{"formula": "SrNaSb", "sg": "Pnma", "xc": "r2SCAN+rVV10", "average volume per atom [Å³/atom]": 31.6}
{"formula": "Fe2TbB2", "sg": "I4/mmm", "xc": "r²SCAN", "average volume per atom [Å³/atom]": 12.0}
{"formula": "Al2SrI8", "sg": "P2/c", "xc": "r2SCAN+rVV10", "average volume per atom [Å³/atom]": 42.3}
{"formula": "HfPI", "sg": "Pmmn", "xc": "r2SCAN+D4", "average volume per atom [Å³/atom]": 29.5}
{"formula": "PbZnPd3S2", "sg": "R-3m", "xc": "GGA-PBEsol", "average volume per atom [Å³/atom]": 18.6}
{"formula": "Ba2PCl", "sg": "R-3m", "xc": "r²SCAN", "average volume per atom [Å³/atom]": 35.6, "observed": "volume = 35.15 Å³/atom (diffraction)"}
{"formula": "Ni3SrGe2", "sg": "P63/mmc", "xc": "DFT-LDA", "average volume per atom [Å³/atom]": 15.7}
{"formula": "NaNb2O4Br3", "sg": "Cmm2", "xc": "r2SCAN+rVV10", "average volume per atom [Å³/atom]": 21.2}